{"formula": "A15 Nb3Ga", "sg": "Pm-3n", "observed": "a = 5.163 Å", "xc": "DFT (PBE)", "lattice constant a [Å]": 5.175}
{"formula": "Ba2ZrTaO6", "sg": "Fm-3m", "case": "Hf substituting for Zr, 1 in 4", "xc": "DFT (PBEsol)", "lattice constant a [Å]": 8.264, "mean distance from the doped site to its 6 nearest neighbours [Å]": 2.093, "change in volume per atom [%]": -0.333}
{"formula": "Al3PAs2", "sg": "P3m1", "xc": "r2SCAN meta-GGA", "lattice constant a [Å]": 3.967, "lattice constant c [Å]": 9.718}
{"formula": "β-Y2Si2O7", "case": "point defect Al_Si, 16.7% Al", "xc": "DFT (PBEsol)", "lattice constant a [Å]": 6.807, "lattice constant b [Å]": 9.077, "lattice constant c [Å]": 4.805, "mean distance from the doped site to its 4 nearest neighbours [Å]": 1.761, "change in volume per atom [%]": 1.605}
{"formula": "ilmenite-type NaNbO3", "sg": "R-3", "observed": "a = 5.335, c = 15.611 Å (powder, Powder X-ray Rietveld refinement); NaNbO3 (lueshite, Pbcm): density 4.44 g/cm³", "xc": "DFT (PBE)", "lattice constant a [Å]": 5.382, "lattice constant c [Å]": 15.86, "density [g/cm³]": 4.103, "mean distance to the nearest neighbour [Å]": 1.997, "mean distance from Na to its 6 nearest neighbours [Å]": 2.445}
{"formula": "CaGaGeH", "sg": "P3m1", "observed": "a = 4.151, c = 4.8 Å (diffraction)", "xc": "r2SCAN meta-GGA", "lattice constant a [Å]": 4.114, "lattice constant c [Å]": 4.774, "density [g/cm³]": 4.353, "mean distance to the nearest neighbour [Å]": 2.076, "shortest distance between two atoms [Å]": 1.720}
{"formula": "tantalum niobium vanadium nitride (Ta2NbVN4)", "sg": "Cm", "xc": "DFT (PBE)", "lattice constant a [Å]": 5.822, "lattice constant b [Å]": 5.672, "lattice constant c [Å]": 5.821}
{"formula": "Ga2AlP2Sb", "sg": "Imm2", "case": "point defect Pb_Ga (next to 2 P and 2 Sb), under -2.25% of biaxial strain in the (001) plane ({001} on the underlying tetragonal axes), 1 in 10", "xc": "DFT (PBEsol)", "lattice constant a [Å]": 3.920, "lattice constant b [Å]": 3.922, "lattice constant c [Å]": 17.72, "mean distance from the doped site to its 4 nearest neighbours [Å]": 2.752, "change in volume per atom [%]": 1.841}
{"formula": "Pt2SSe3", "sg": "P3m1", "case": "I substituting for Se (site 3 of 3), 8.33% I", "xc": "PBE+D3(BJ)", "lattice constant a [Å]": 3.745, "lattice constant c [Å]": 9.658, "mean distance from the doped site to its 3 nearest neighbours [Å]": 2.700, "change in volume per atom [%]": 2.674}
{"formula": "lead iron niobium oxide (Pb2FeNbO6)", "sg": "Pmm2", "xc": "DFT (PBEsol)", "remark": "not the ground state", "lattice constant a [Å]": 3.929, "lattice constant b [Å]": 8.068, "lattice constant c [Å]": 4.052}
{"formula": "Cu", "case": "thin film exposing the (111) face, about 10 Å thick", "xc": "DFT (PBE)", "lattice constant a [Å]": 2.559, "mean distance to the nearest neighbour [Å]": 2.559, "height between the outermost atoms [Å]": 8.390}
{"formula": "Na5H7Se4O18", "sg": "P-1", "observed": "a = 5.954 Å (diffraction, on the paper's own axes)", "xc": "r2SCAN meta-GGA", "lattice constant a [Å]": 5.923, "lattice constant b [Å]": 7.240, "lattice constant c [Å]": 9.829}
{"formula": "InGaSb2", "sg": "P1", "xc": "DFT (PBEsol)", "lattice constant a [Å]": 6.326, "lattice constant b [Å]": 7.724, "lattice constant c [Å]": 8.928}
{"formula": "intermetallic CoNi", "sg": "P-6m2", "case": "point defect Ir_Co, 1 in 18", "xc": "DFT (PBEsol)", "lattice constant a [Å]": 2.462, "lattice constant c [Å]": 4.004, "mean distance from the doped site to its 12 nearest neighbours [Å]": 2.496, "change in volume per atom [%]": 1.344}
{"formula": "zirconium titanium silicide (ZrTiSi2)", "sg": "Pmn2_1", "xc": "DFT (PBE)", "lattice constant a [Å]": 3.728, "lattice constant b [Å]": 6.772, "lattice constant c [Å]": 5.184, "density [g/cm³]": 4.956, "mean distance to the nearest neighbour [Å]": 2.545, "shortest distance between two atoms [Å]": 2.442}
{"formula": "L12 Fe3Pt", "observed": "a = 3.73 Å (L1_2 cubic)", "xc": "DFT (PBEsol)", "lattice constant a [Å]": 3.688}
{"formula": "B2PSb", "sg": "P3m1", "xc": "DFT (PBE)", "lattice constant a [Å]": 3.464, "lattice constant c [Å]": 5.764, "density [g/cm³]": 4.834, "mean distance to the nearest neighbour [Å]": 2.048, "mean distance from P to its 4 nearest neighbours [Å]": 2.058}
{"formula": "δ′-Ti2N", "case": "point defect P_N, 1 in 10", "xc": "DFT (PBE)", "lattice constant a [Å]": 4.211, "lattice constant c [Å]": 8.947, "mean distance from the doped site to its 6 nearest neighbours [Å]": 2.272, "change in volume per atom [%]": 3.998}
{"formula": "KNaH2S2", "sg": "Pm", "xc": "r2SCAN meta-GGA", "lattice constant a [Å]": 4.149, "lattice constant b [Å]": 4.773, "lattice constant c [Å]": 6.308, "density [g/cm³]": 1.734, "mean distance to the nearest neighbour [Å]": 1.841, "mean distance from S to its nearest neighbour [Å]": 1.345}
{"formula": "scandium indium nitride (ScInN2)", "sg": "I4_1/amd", "xc": "DFT (PBEsol)", "lattice constant a [Å]": 4.574, "lattice constant c [Å]": 9.064, "density [g/cm³]": 6.576, "mean distance to the nearest neighbour [Å]": 2.227, "shortest distance between two atoms [Å]": 2.207}
{"formula": "intermetallic Mg2Ag5", "sg": "Immm", "xc": "DFT (PBEsol)", "lattice constant a [Å]": 2.996, "lattice constant b [Å]": 4.012, "lattice constant c [Å]": 20.28}
{"formula": "WMoSeTe3", "sg": "P3m1", "xc": "rev-vdW-DF2", "lattice constant a [Å]": 3.477, "lattice constant c [Å]": 13.81}
{"formula": "MgTiO3", "sg": "C2/m", "observed": "MgTiO3 (geikielite, rhombohedral, R-3): density 3.896 g/cm³ (X-ray)", "xc": "DFT (PBE)", "lattice constant a [Å]": 12.94, "lattice constant b [Å]": 3.191, "lattice constant c [Å]": 5.850, "density [g/cm³]": 3.374, "mean distance to the nearest neighbour [Å]": 1.867, "β of the conventional cell [°]": 101.7}
{"formula": "barium sulfide (BaS2)", "sg": "C2/c", "case": "point defect As_S, 6.25% As", "xc": "DFT (PBE)", "lattice constant a [Å]": 9.360, "lattice constant b [Å]": 4.802, "lattice constant c [Å]": 9.119, "mean distance from the doped site to its nearest neighbour [Å]": 2.256, "change in volume per atom [%]": 1.010}